With PBE+D3(BJ), we obtain for tetragonal SnO (+0.5% biaxial strain in the (001) plane) (remark: doubtful: the gap is so narrow that the bands may be crossed or inverted) a computed E_gap of 0.07 eV. When unstrained SnO (P4/nmm) is measured, the band gap is 0.7 eV.

With r2SCAN+rVV10, we obtain for rhombohedral LaAlO3 (space group R-3c) (on the lattice of YAlO3) a computed E_gap of 4.17 eV. Experiment gives unstrained LaAlO3 (perovskite, R-3c) a band gap of 5.6 eV.

With GW (G0W0@PBEsol), we obtain for wurtzite AlN a computed E_gap of 5.85 eV. In experiments on it, the band gap is 6.0 eV (direct).

With PBE, we obtain for Sc2Mo4Al3C3 (space group Cmcm) (+0.8% biaxial strain in the (001) plane) a computed E_gap of 0.00 eV.

Calculations on ordered KPbP₀.₅Sb₀.₅ (space group #156) with GW (G0W0@PBE) (remark: doubtful: the step to a band edge, which was taken from another method's bands, may not hold here) yield a computed E_gap of 0.34 eV.

Calculations on GaTlZnO₄ (space group #160) with PBE0 yield a computed E_gap of 2.43 eV.

With HSE06@PBE, we obtain for C₅SnN₈ (space group #82) a computed E_gap of 2.10 eV.

With HSE06@PBE, we obtain for ordered In₀.₂₅Al₀.₇₅As (space group #38) a computed E_gap of 1.91 eV.

Calculations on HfBi₂PbO₆ (space group #25) with r2SCAN yield a computed E_gap of 1.30 eV.

With PBEsol, we obtain for In₃P₂Sb (space group #119) (at 3 GPa) (remark: doubtful: the gap is so narrow that the bands may be crossed or inverted) a computed E_gap of 0.10 eV.

Calculations on Al₂CrN₃ (space group #59) with revPBE (remark: not the ground state) yield a computed E_gap of 0.00 eV.

With rev-vdW-DF2, we obtain for CdCl2-type NiCl₂ a computed E_gap of 0.82 eV. Experiment gives NiCl2 (R-3m) a band gap of 4.7 eV (single crystal, 100 K, photoconductivity).

With LDA, we obtain for ordered Si₀.₇₅Ge₀.₂₅O₂ (space group #47) (+1.5% uniaxial strain along [100], other dimensions held) a computed E_gap of 3.55 eV.

Calculations on wurtzite ZnO (space group #186) with PBE0@PBE yield a computed E_gap of 3.27 eV. As measured, ZnO (P63mc) has a band gap of 3.2 eV (wurtzite).

Calculations on ordered SrTi₀.₅Zr₀.₅O₃ (space group #123) (at 1.5 GPa) with PBE yield a computed E_gap of 1.85 eV.

With PBEsol, we obtain for HfNbN2 (space group P4/mmm) (+2% uniaxial strain along [100], other dimensions held) a computed E_gap of 0.00 eV.

With HSE06, we obtain for ordered ZnS₀.₅Se₀.₅ (space group #156) (-1.6% biaxial strain in the (0001) plane) a computed E_gap of 2.62 eV.

With PBEsol, we obtain for PbFCl (space group #216) a computed E_gap of 3.69 eV. As measured, PbFCl (P4/nmm) has a band gap of 5.2 eV (single crystal, reflection spectroscopy).

With PBEsol, we obtain for ordered Zn₃Ga₀.₅Al₁.₅O₆ (space group #8) (+1% biaxial strain in the (001) plane) a computed E_gap of 1.40 eV.

Calculations on an atomically thin sheet of PbO (+1% biaxial strain in its plane) with LDA yield a computed E_gap of 2.64 eV.

With PBE, we obtain for cubic CsPbBr3 (space group Pm-3m) (-2.4% uniaxial strain along [111], other dimensions held) a computed E_gap of 1.39 eV.

Calculations on Si₂CO₆ (space group #5) (-1.5% biaxial strain in the (001) plane) with PBE0@PBE yield a computed E_gap of 9.30 eV.

With PBE+D2, we obtain for Ge2CO2 (space group I-4m2) a computed E_gap of 1.46 eV.

Calculations on GeBi2SeTe3 (space group Imm2) with PBE (remark: doubtful: the gap is so narrow that the bands may be crossed or inverted) yield a computed E_gap of 0.02 eV.

With PBE, we obtain for ordered ZnS₀.₅Te₀.₅ (space group #186) (P3m1 order with 50% unlike pairs) a computed E_gap of 0.29 eV. Measurements on ZnS0.5Te0.5 (alloy) find a band gap of 2.36 eV.

With PBE0@PBE, we obtain for BiNbLi₂O₆ (space group #146) (-3% biaxial strain in the (0001) plane) a computed E_gap of 3.69 eV.

Calculations on NiO (space group #166) (+2.4% uniaxial strain along [0001]) with PBEsol (remark: doubtful) yield a computed E_gap of 0.68 eV. As measured, unstrained NiO (R-3m) has a band gap of 4.0 eV (powder, O K-edge x-ray emission and absorption).

Calculations on Mg3Zn2Cd3Se8 (space group Pm) (on the lattice of Mg3Zn2Cd3S8) with HSE06@PBE yield a computed E_gap of 1.97 eV.

With GW (G0W0@PBE), we obtain for Li6PAs (space group P-6m2) (+4.5% biaxial strain in the (10-10) plane) a computed E_gap of 1.32 eV.

Calculations on GaAl3As4 (space group P-3m1) (-1.2% biaxial strain in the (11-20) plane) with RPBE yield a computed E_gap of 0.00 eV. When unstrained Ga0.25Al0.75As (alloy, F-43m) is measured, the band gap is 2.0 eV (300 K, indirect, Schottky barrier photoresponse).

With rev-vdW-DF2, we obtain for MoTiTa₂S₈ (space group #25) (+1% biaxial strain in the (010) plane) a computed E_gap of 0.00 eV.

With PBE+D3, we obtain for an atomically thin sheet of ordered In₀.₇₅Ga₀.₂₅Te₀.₅Se₀.₅ (-1% uniaxial strain in its plane, at right angles to a shortest lattice vector) a computed E_gap of 1.33 eV.